r2SCAN+rVV10 predicts that rock salt GaN with Y on 16.7% of the cation sites (stress-free, one quasi-random Ga40Y8N48 cell) (remark: not checked against measurements) has a lattice parameter a of 4.423 Å. DFT (PBEsol) predicts that layered hexagonal (held flat) GaN with Ca on 4.17% of the cation sites and Nb on 2.08% of the cation sites (stress-free, one quasi-random Ga45Ca2NbN48 cell) (remark: not checked against measurements) has a lattice parameter a of 3.344 Å and a lattice constant c of 4.695 Å. r2SCAN meta-GGA gives LuAgPb (P-62m) a lattice parameter a of 7.411 Å and a lattice parameter c of 4.467 Å. r2SCAN+rVV10 predicts that polar orthorhombic ZrO2 (space group 29) with a cation-site Ti fraction of 6.25% ((001) growth plane, 0% biaxial strain, disorder represented by a single quasi-random Zr30Ti2O64 supercell) (remark: not checked against measurements) has a lattice parameter a of 5.264 Å, a unit-cell dimension along the b axis of 5.040 Å and a lattice constant c of 5.069 Å. r2SCAN meta-GGA gives HfI3 (P63/mcm) (remark: without dispersion, so weakly bound layers or chains may lie too far apart) a lattice parameter a of 7.600 Å and a lattice parameter c of 6.474 Å. When HfI3 (P63/mcm) is measured, a = 7.225, c = 6.59 Å (powder). DFT (PBEsol) predicts that wurtzite GaN co-doped with Li (8.33% of cation sites) and Hf (16.7% of cation sites) (fully relaxed Ga36Hf8Li4N48 supercell, one special quasi-random structure) (remark: not checked against measurements) has a lattice parameter a of 3.260 Å and a lattice constant c of 5.187 Å. r2SCAN meta-GGA predicts that wurtzite-type AlN with lutetium substituted on 16.7% of the cation sites ((0001) growth plane, +3% biaxial strain, disorder represented by a single quasi-random Al40Lu8N48 supercell) (remark: not checked against measurements) has a lattice parameter a of 3.308 Å and a lattice constant c of 4.925 Å. HSE06 hybrid DFT gives Al,V-codoped polar orthorhombic HfO2 (Pca2₁) with 6.25% Al and 6.25% V on the cation sites (fully relaxed Hf28Al2V2O64 supercell, one special quasi-random structure) (remark: not checked against measurements; the polar phase is strongly distorted) a lattice parameter a of 5.338 Å, a unit-cell dimension along the b axis of 4.971 Å and a lattice constant c of 5.052 Å. r2SCAN meta-GGA gives a random zinc-blende CdTe0.667Se0.333 alloy a lattice parameter a of 6.413 Å, an average cadmium-selenium bond length of 2.681 Å and an average cadmium-tellurium bond length of 2.828 Å. DFT-LDA gives wurtzite-type AlN with scandium substituted on 25% of the cation sites ((0001) growth plane, +3% biaxial strain, disorder represented by a single quasi-random Al36Sc12N48 supercell) (remark: not checked against measurements) a lattice parameter a of 3.299 Å and a lattice constant c of 4.735 Å. DFT (PBEsol) gives layered hexagonal (held flat) ZnO with Mg on 4.17% of the cation sites (stress-free, one quasi-random Zn46Mg2O48 cell) (remark: not checked against measurements) a lattice parameter a of 3.414 Å and a lattice constant c of 4.472 Å. DFT (PBEsol) gives (Y, Nb) co-doped SrHfO3 perovskite (1 Y and 1 Nb on Hf sites per 8 f.u.) (most favorable arrangement found, cell and ions relaxed, space group P-1, referred to pseudo-cubic axes a ≤ b ≤ c) (remark: not checked against measurements) a lattice parameter a of 4.074 Å, a length of lattice vector b of 4.084 Å, a lattice parameter c of 4.086 Å, a volume per formula unit of 67.97 Å3, a mean bridging-anion bond angle between neighbouring octahedra of 155.5 ° and a maximum absolute deviation of the lattice angles α, β, γ from 90° of 0.5 °.